First-principles data

stibnite-type bismuth sulfide by r2SCAN+rVV10 => mean atomic volume 25.1 Å3/atom; vs lab value: volume 25.36 Å³/atom (diffraction)
Ga2Al4Si5P5 [P-4m2] by r²SCAN => mean atomic volume 20.6 Å3/atom
YSeS [P21/c] by r2SCAN+rVV10 => mean atomic volume 21.3 Å3/atom
Ba2SnBi2 [Immm] by r2SCAN+rVV10 => mean atomic volume 37.6 Å3/atom
BaSbI [P21/m] by HSE06+D3 => mean atomic volume 35.9 Å3/atom
NaLi2Au [Fm-3m] by r²SCAN => mean atomic volume 17.8 Å3/atom
BaSn3 [P63/mmc] by PBEsol => mean atomic volume 30.4 Å3/atom; vs lab value: volume 30.93 Å³/atom (120 K, diffraction)
rubidium zinc fluoride [P6_3/mmc] by r²SCAN => mean atomic volume 16.1 Å3/atom
Zn2AlPS2 [Imm2] by r2SCAN+rVV10 => mean atomic volume 19.7 Å3/atom
silver selenide [R-3m] by r2SCAN+rVV10 => mean atomic volume 24.6 Å3/atom; vs lab value: Ag2Se (P212121): volume 19.80 Å³/atom (diffraction)
BaPd2Sn [P6_3/mmc] by r²SCAN => mean atomic volume 26.0 Å3/atom
Li4CaSn4Te7 [P2_1/m] by r²SCAN => mean atomic volume 29.1 Å3/atom
NiSi3P4 [P-43m] by r2SCAN+rVV10 => mean atomic volume 17.2 Å3/atom; vs lab value: NiSi3P4 (I-42m): volume 17.22 Å³/atom (diffraction)
rubidium dichromate [C2/c] by r2SCAN+rVV10 => mean atomic volume 17.0 Å3/atom; vs lab value: volume 17.69 Å³/atom (diffraction)
strontium hexafluorogermanate [R-3m] by r²SCAN => mean atomic volume 12.4 Å3/atom
Li3ClF6 [Cm] by HSE06 => mean atomic volume 11.5 Å3/atom
ThAl2 [P6_3/mmc] by r²SCAN => mean atomic volume 21.6 Å3/atom; vs lab value: ThAl2 (P6/mmm): volume 23.13 Å³/atom (diffraction)
RbKTa2O6 [P4/mmm] by r²SCAN => mean atomic volume 13.0 Å3/atom
hexagonal Li2O2 [P63/mmc] by r2SCAN+rVV10 => mean atomic volume 7.9 Å3/atom; vs lab value: volume 8.47 Å³/atom (diffraction)
SiP2O7 [P63/m] by r²SCAN => mean atomic volume 11.6 Å3/atom; vs lab value: SiP2O7 (P21/c): volume 10.88 Å³/atom (diffraction)
Hf2CTe [P63/mmc] by r²SCAN => mean atomic volume 17.6 Å3/atom
sodium antimony disulfide [R-3m] by r²SCAN => mean atomic volume 22.8 Å3/atom; vs lab value: NaSbS2 (P-1): volume 23.95 Å³/atom (diffraction)
CaZn(SCN)4 [P-1] by r²SCAN => mean atomic volume 19.6 Å3/atom
BaMgH4 [Cmcm] by r2SCAN+rVV10 => mean atomic volume 13.3 Å3/atom
inverse perovskite La3InN by r²SCAN => mean atomic volume 27.2 Å3/atom; vs lab value: volume 26.96 Å³/atom (diffraction)
Zn2Al [Cmmm] by r²SCAN => mean atomic volume 15.0 Å3/atom
LaNiZn [P-62m] by r²SCAN => mean atomic volume 19.7 Å3/atom
Rb2BaF4 [I-42d] by r²SCAN => mean atomic volume 19.3 Å3/atom
KAg3Se2 [C2/m] by r2SCAN+rVV10 => mean atomic volume 23.4 Å3/atom; vs lab value: volume 23.98 Å³/atom (diffraction)
ThTe2Br2 [C2/m] by r2SCAN+D4 => mean atomic volume 36.0 Å3/atom
(NO)(BrF6) [R3] by r2SCAN+D4 => mean atomic volume 14.6 Å3/atom
ThRuBi [F-43m] by r2SCAN+rVV10 => mean atomic volume 25.7 Å3/atom